First-principles data

| crystal | symmetry | theory | remark | result | lab value |
|---|---|---|---|---|---|
| Pt$_3$Ta | P2$_1$/m | optB86b-vdW | - | lattice constant a 4.900 Å; lattice constant b 5.570 Å; lattice constant c 9.336 Å; cell angle β 100.62 degrees | - |
| Nb2SnC MAX phase | P63/mmc | HSE06 | - | lattice constant a 3.246 Å; lattice constant c 13.708 Å | a = 3.24, c = 13.8 Å (MAX phase) |
| GaS$_8$V$_4$ | F$\bar{4}$3m | rev-vdW-DF2 | - | lattice constant a 9.600 Å | a = 9.661 Å (300 K, X-ray powder diffraction) |
| Al$_2$Yb | Fd$\bar{3}$m | r²SCANh | - | lattice constant a 7.872 Å | a = 7.877 Å (Cu2Mg type) |
| YbP | Fm-3m | revPBE+D3 | - | lattice constant a 5.496 Å | a = 5.555 Å (NaCl type) |
| rhombohedral TiF3 | R-3c | rev-vdW-DF2 | - | lattice constant a 5.551 Å; lattice constant c 13.598 Å | a = 5.426, c = 13.634 Å (VF3 type) |
| S$_3$Tm$_2$ | Ia$\bar{3}$ | r²SCAN+rVV10 | - | lattice constant a 12.438 Å | a = 12.489 Å (diffraction) |
| CsCuS$_6$ | P$\bar{1}$ | optB88-vdW | - | lattice constant a 7.134 Å; lattice constant b 10.718 Å; lattice constant c 11.236 Å; cell angle α 74.58 degrees; cell angle β 86.74 degrees; cell angle γ 78.43 degrees | - |
| chalcopyrite CuAlS2 | I-42d | LDA | - | lattice constant a 5.202 Å; lattice constant c 10.381 Å | a = 5.323 Å |
| spinel CdEr$_2$S$_4$ | - | r²SCAN+D3 | - | lattice constant a 11.105 Å | a = 11.19 Å (spinel) |
| Mo$_2$S$_3$ | P2$_1$/m | r²SCAN | - | lattice constant a 6.135 Å; lattice constant b 3.211 Å; lattice constant c 8.694 Å; cell angle β 102.59 degrees | - |
| rhombohedral Bi$_2$Te$_3$ | R$\bar{3}$m | optB88-vdW | - | lattice constant a 4.449 Å; lattice constant c 31.474 Å | a = 4.38 Å (trigonal) |
| Cl$_3$Ga | C2/m | revPBE | it relaxed far from the starting structure | lattice constant a 13.394 Å; lattice constant b 9.926 Å; lattice constant c 8.300 Å; cell angle β 127.42 degrees | - |
| antifluorite Li$_2$O | - | SCAN | - | lattice constant a 4.568 Å | a = 4.619 Å (antifluorite) |
| InBr3 | C2/m | RPBE | - | lattice constant a 7.085 Å; lattice constant b 12.270 Å; lattice constant c 8.214 Å; cell angle β 105.37 degrees | a = 6.646, b = 11.641, c = 6.633 Å (diffraction, on the paper's own axes) |
| Au$_2$Zr | I4/mmm | r²SCAN+D4 | - | lattice constant a 3.562 Å; lattice constant c 8.803 Å | a = 3.53 Å (MoSi2 type) |
| BaLa2In2S7 | Pbam | BLYP | - | lattice constant a 12.003 Å; lattice constant b 12.888 Å; lattice constant c 4.155 Å | - |
| C14 LaOs$_2$ | - | optB88-vdW | - | lattice constant a 5.377 Å; lattice constant c 9.309 Å | a = 5.419, c = 9.083 Å (MgZn2 type (C14)) |
| β-CdO$_3$Te | Pnma | r²SCANh | - | lattice constant a 7.487 Å; lattice constant b 14.534 Å; lattice constant c 11.054 Å | a = 7.458, b = 14.522, c = 11.046 Å (293 K, diffraction, on the paper's own axes) |
| Rb5Li6B11O22 | C2 | r²SCAN+rVV10 | - | lattice constant a 11.535 Å; lattice constant b 7.093 Å; lattice constant c 13.607 Å; cell angle β 106.34 degrees | - |
| LuNaS$_2$ | R$\bar{3}$m | r²SCAN0 | - | lattice constant a 3.890 Å; lattice constant c 19.799 Å | a = 3.891, c = 19.85 Å (300 K, diffraction) |
| scheelite GeHfO$_4$ | - | BEEF-vdW | - | lattice constant a 4.905 Å; lattice constant c 10.667 Å | a = 4.849 Å (scheelite, X-ray diffraction) |
| CuLaOS | P4/nmm | r²SCAN+D4 | - | lattice constant a 3.967 Å; lattice constant c 8.485 Å | a = 3.999, c = 8.522 Å (polycrystal, X-ray diffraction) |
| antifluorite Na2Se | Fm-3m | RPBE | - | lattice constant a 6.964 Å | a = 6.8 Å (antifluorite (C1)) |
| B$_6$BrK$_3$O$_{10}$ | R3m | r²SCAN+rVV10 | - | lattice constant a 10.089 Å; lattice constant c 8.748 Å | a = 10.115, c = 8.859 Å (293 K, diffraction) |
| oldhamite (CaS) | - | rVV10 | - | lattice constant a 5.698 Å | a = 5.695 Å (powder, 298 K) |
| ClInS$_4$Sb$_2$ | C2/m | BLYP | it relaxed far from the starting structure | lattice constant a 22.641 Å; lattice constant b 3.979 Å; lattice constant c 14.102 Å; cell angle β 125.81 degrees | a = 19.877, b = 3.852, c = 11.484 Å (293 K, X-ray diffraction, on the paper's own axes) |
| C$_3$Fe$_7$ | Pnma | rev-vdW-DF2 | - | lattice constant a 4.490 Å; lattice constant b 6.810 Å; lattice constant c 11.651 Å | a = 4.537, b = 6.892, c = 11.913 Å (diffraction, on the paper's own axes) |
| CePt | Cmcm | PBEsol | - | lattice constant a 3.796 Å; lattice constant b 10.933 Å; lattice constant c 4.339 Å | a = 3.884, b = 10.845, c = 4.516 Å (diffraction, on the paper's own axes) |
| perovskite F$_3$MnRb | Pm$\bar{3}$m | r²SCAN+U | - | lattice constant a 4.244 Å | a = 4.25 Å |
| Cr3C2 | Pnma | r²SCAN | - | lattice constant a 5.549 Å; lattice constant b 2.796 Å; lattice constant c 11.501 Å | a = 5.533, b = 2.829, c = 11.472 Å (diffraction, on the paper's own axes) |
| hcp Zn | - | r²SCAN-L | - | lattice constant a 2.581 Å; lattice constant c 5.277 Å | a = 2.66, c = 4.94 Å (hexagonal) |